{"formula": "Cs2BiSbS4", "sg": "R3m", "case": "1:1 superlattice", "xc": "HSE06", "electron effective mass m* [m0]": 0.26}
{"formula": "Rb2HfF4Br2", "sg": "C2/m", "xc": "r²SCAN", "electron effective mass m* [m0]": 3.39}
{"formula": "Mg3Cd3S2Te4", "sg": "Cm", "xc": "r²SCAN", "electron effective mass m* [m0]": 0.16}
{"formula": "CsKCAs2", "sg": "Cm", "case": "3 + 3 superlattice", "xc": "PBEsol", "remark": "doubtful", "electron effective mass m* [m0]": 1.04}
{"formula": "Li2Au2SeS", "sg": "Amm2", "case": "1 + 1 superlattice", "xc": "PBEsol", "electron effective mass m* [m0]": 0.39}
{"formula": "MgAlGaSe4", "sg": "P222", "case": "1:1 superlattice", "xc": "HSE06", "electron effective mass m* [m0]": 0.21}
{"formula": "SrCaMo2O8", "sg": "I-4", "case": "1 + 1 superlattice", "xc": "PBEsol", "electron effective mass m* [m0]": 2.56}
{"formula": "RbKH2S2O6", "sg": "P-1", "case": "2:2 superlattice", "xc": "PBEsol", "electron effective mass m* [m0]": 1.41}
{"formula": "BiSbO4", "sg": "I41/a", "xc": "LDA", "electron effective mass m* [m0]": 0.72}
{"formula": "ZnSiAsP", "sg": "P-4", "case": "2:2 superlattice", "xc": "HSE06", "electron effective mass m* [m0]": 0.38}
{"formula": "HfZrO4", "sg": "P21", "case": "2:2 superlattice", "xc": "r²SCAN", "electron effective mass m* [m0]": 1.54}
{"formula": "LiAgP2", "sg": "Cc", "xc": "r²SCAN", "remark": "doubtful: the gap is so narrow that the bands may be inverted", "electron effective mass m* [m0]": 0.45}
{"formula": "InGaP2", "sg": "Cmmm", "case": "3:3 superlattice", "xc": "r²SCAN", "remark": "doubtful", "electron effective mass m* [m0]": 0.31, "measured": "InGaP2 (alloy, F-43m): electron mass = 0.092 m_e (film, optically detected cyclotron resonance)"}